Within AM05, FSSc [P63/mmc] is found to have a calculated energy band gap of 1.42 eV. Within HSE12, AlB2GaP4 [P3m1] is found to have a calculated energy band gap of 1.27 eV. Within hybrid DFT (HSE06), Mg2PtPd3 [Cmmm] (+2.25% biaxial strain in the (001) plane) is found to have a calculated energy band gap of 0.00 eV. Within hybrid DFT (HSE06), L12 GePt3 is found to have a calculated energy band gap of 0.00 eV. Within DFT-PBEsol, Fe6NiPtN2 [P4/mmm] (P4/mmm order with 67% unlike pairs) is found to have a calculated energy band gap of 0.00 eV. Cd2HgS4Zn [Pm] (Pm order with 62% unlike pairs) was studied in LAK, where its calculated energy band gap equals 1.50 eV. A-type Lu2O3 [P-3m1] was studied in PBEsol0, where its calculated energy band gap equals 6.19 eV. Measurements on Lu2O3 (Ia-3) find a band gap of 5.79 eV (optical spectra). Within TM, Mg3N2 [P-3m1] is found to have a calculated energy band gap of 1.73 eV. Measurements on Mg3N2 (anti-bixbyite, Ia-3) find a band gap of 2.8 eV.